DFT results

We ran r2SCAN on PtHg2 (P4/mmm) (under uniaxial strain of +3% in the [110] direction, other dimensions fixed) (remark: without LO-TO splitting) and found that its highest Γ-point phonon frequency is 147 cm^-1.
When Cd2AsBr (P3m1) is calculated with PBE+D3(BJ), the formation energy is -0.32 eV atom⁻¹.
We ran PBEsol on rock-salt YSb (Fm-3m) and found that its cell volume per atom is 28.6 Å³ per atom. Measurements on YSb (Fm-3m) find a volume of 29.28 Å³/atom (diffraction).
When SrAg2O2 (I41/amd) is calculated with HSE06@PBE, the calculated lowest direct band-gap energy E_dir is 2.613 eV.
When Hf2ZrTiSi4 (Pm) (-1.6% biaxial strain in the (010) plane) is calculated with revPBE, the electronic DOS in a window of about ±0.2 eV centered on the Fermi energy is 0.241 states/eV per atom.
When GaAlO3 (R-3) is calculated with PBE, the lattice parameter a is 4.934 angstrom, the unit cell dimension c is 13.41 angstrom, the D_calc is 5.099 g cm⁻³, the average distance from each atom to its closest neighbor is 1.901 angstrom, the d_min(Ga–first shell) is 1.935 angstrom and the first-shell Ga bond distance (max.) is 2.130 angstrom.
We ran PBEsol on Ge5Si (Imm2) (biaxial ε_∥ = +0.5%, (001) plane) and found that its min. optical phonon freq. at Γ (imag. as negative) is 75.46 cm^-1.
When ordered Hf0.4Ti0.6N (C2/m) (biaxial ε_∥ = -0.8%, (001) plane) is calculated with WC, the cell volume per atom is 10.2 Å³ per atom.
We ran r2SCAN on LiBaAs (P-6m2) (biaxial ε_∥ = -1.2%, (0001) plane) (remark: doubtful) and found that its min. optical phonon freq. at Γ (imag. as negative) is 85.49 cm^-1.
When Re3Ir5 (Pmm2) is calculated with MACE-MPA-0 (machine-learned potential), the bulk modulus B is 394 GPa.
We ran PBE on AlH3 (R-3c) (remark: doubtful) and found that its hole effective mass m_h* harmonically averaged over directions is 3.230 m₀.
When HfSi3C4 (P3m1) is calculated with GFN1-xTB (tight binding), the min. optical phonon freq. at Γ (imag. as negative) is 64.15 cm^-1.
We ran r2SCAN on GeBi2SeTe3 (R3m) and found that its calculated band-gap energy is 0.43 eV.
We ran PET-OMat-S (machine-learned potential) on Si2N2O (Cmc21) (+2% uniaxial strain along [100], other dimensions held) and found that its strain energy is 4.520 meV per atom and its uniaxial tensile stress (negative in compression) is 6.073 GPa.
We ran PBE on a sheet of NbMoTe4 and found that its electronic DOS in a window of about ±0.2 eV centered on the Fermi energy is 0.721 states/eV per atom.
We ran PET-MAD-S 1.6 (machine-learned potential) on TiTaSi2 (Pmm2) (remark: without LO-TO splitting) and found that its highest Γ-point phonon frequency is 436 cm^-1.
When SnSi2Ge3 (P3m1) (uniaxial [0001] strain of -2%) is calculated with PBEsol, the cell volume per atom is 23.4 Å³ per atom.
We ran r²SCAN+D4 on beta-BiI (C2/m) and found that its average electron effective mass is 0.21 m₀. When it is measured, the electron mass is 0.15 m_e (2.6e+18 carriers per cm³, in the basal plane, Shubnikov-de Haas cyclotron mass).
We ran SevenNet-l3i5 (machine-learned potential) on baddeleyite (ZrO2) and found that its total energy relative to the CaF₂-type structure is -69.89 meV per atom.
We ran PBE on TiTaRu2 (Fm-3m) and found that its D_calc is 11.68 g cm⁻³, its average distance from each atom to its closest neighbor is 2.710 angstrom, its lattice parameter a is 6.259 angstrom and its mean Ru-site bond distance (CN = 8) is 2.710 angstrom.
When Co5Ni (P2/m) is calculated with r²SCAN+rVV10, the magnetic moment is 1.61 μB per atom.
When ordered MoS0.25Se1.75 (P3m1) (biaxial ε_∥ = -1.6%, (0001) plane) is calculated with HSE06@PBE, the calculated lowest direct band-gap energy E_dir is 1.796 eV.
When ordered Sr0.5Ba0.5HfO3 (P4/mmm) is calculated with AM05, the calculated band-gap energy is 3.55 eV.
We ran PET-MAD-S 1.6 (machine-learned potential) on AuAgSn2 (P-3m1) and found that its bulk modulus B is 64 GPa.